Calculated properties

Crystal  Symmetry  experiment  Method  Result
tetragonal calcium scandium molybdenum oxide (CaScMoO₄)  P4₁22  -  r2SCAN+U  average volume per atom 13.5 A^3/atom
monoclinic thallium mercury telluride (Tl₂Hg₃Te₄)  C2/c  optical gap 0.9 eV (at an unstated temperature)  HSE06  calculated minimum direct band gap 1.31 eV
PbFCl-type strontium fluorochloride  -  volume 19.74 Å³/atom (diffraction)  HSE06+D3  average volume per atom 19.2 A^3/atom
rhombohedral vanadium rhenium chloride (VReCl₆)  R3  -  r2SCAN+rVV10  maximum local moment m_max 2.23 μB; net magnetization 0.00 T; lowest energy among non-FM spin configurations, referenced to FM -123 meV per magnetic atom